Computed values

| Formula | Space group | Case | lab value | Theory | Remark | Result |
|---|---|---|---|---|---|---|
| yttrium niobate (YNbO4) | P2/c, monoclinic | uniaxial [100] strain of +2.4% | unstrained YNbO4 (M fergusonite (monoclinic), C2/c): highest zone-centre phonon = 832 cm⁻¹ (Raman-active modes only, Raman spectroscopy) | r2SCAN | without LO-TO splitting | highest phonon wavenumber at q = 0 (without LO–TO splitting) 794 cm-1 |
| Pt2AgAu | P2/m, monoclinic | (001) plane strained biaxially by +1% | - | r2SCAN | without LO-TO splitting | highest phonon wavenumber at q = 0 (without LO–TO splitting) 188 cm-1 |
| Y2Cu3Al | Cm, monoclinic | - | - | AM05 | - | mean density of states in a window of roughly ±0.2 eV centred on EF 0.671 states/eV per atom |
| NaCl-type indium phosphide | - | uniaxial [111] strain of -0.75% | unstrained InP (F-43m): volume = 25.03 Å³/atom (diffraction) | r2SCAN-L | - | mean atomic volume 20.8 Å³ per atom |
| germanium dioxide (GeO2) | Pbca, orthorhombic | with the lattice vectors of TiO2 | - | r2SCAN | - | average nearest-neighbor distance 1.893 angstrom; mean bond length between the Ge site and its 6 nearest neighbours 1.947 angstrom |
| Sn4SiGe3 | Pmm2, orthorhombic | - | - | r2SCAN+SOC | - | mean density of states in a window of roughly ±0.2 eV centred on EF 0.072 states/eV per atom |
| Zr3Rh2In3 | P-62m, hexagonal | - | - | rVV10 | doubtful: it includes the strain energy of another functional's geometry | formation energy per atom -0.54 eV atom⁻¹ |
| Gd3GaO | P-4m2, tetragonal | - | - | PBEsol | - | mean atomic volume 20.7 Å³ per atom |
| Ti4TaV3Mn2 | Amm2 | +3% uniaxial strain along [100] | - | PBEsol | - | calculated band gap 0.00 eV |
| BaHgSe2 | Amm2 | +1% uniaxial strain along [100] | unstrained BaHgSe2 (Pmc21): volume = 30.76 Å³/atom (153 K, diffraction) | PBEsol | - | mean atomic volume 30.4 Å³ per atom |
| LaIrH6 | R-3m, rhombohedral | (11-20) plane strained biaxially by -2.4% | - | r2SCAN | - | a 4.607 angstrom; c 11.63 angstrom; ρ_calc 7.711 g/cm3; average nearest-neighbor distance 1.761 angstrom; minimum first-shell coordination distance d_min of H 1.651 angstrom; longest H bond length in the first coordination shell 1.651 angstrom |
| Zr2NbMoN4 | Pmm2 | - | - | PBEsol | - | mean atomic volume 10.9 Å³ per atom |
| CdBe2S2Se | C222 | - | - | DD-PBE0 | - | calculated band gap 2.33 eV |
| MgLa2 | Cmcm, orthorhombic | - | - | PET-MAD-S 1.6 (machine-learned potential) | doubtful: it relaxed to a cell whose proportions differ from the given one's by over 8% | mean atomic volume 32.7 Å³ per atom |
| CsCl-type rhodium aluminide | - | - | - | PBEsol | doubtful: two programs disagree under PBEsol | refractive index at 193 nm 2.222 |
| disilicon dinitride oxide (Si2N2O) | Cmc2_1, orthorhombic | (100) plane strained biaxially by -0.8% | - | PBEsol | without LO-TO splitting | highest phonon wavenumber at q = 0 (without LO–TO splitting) 1050 cm-1 |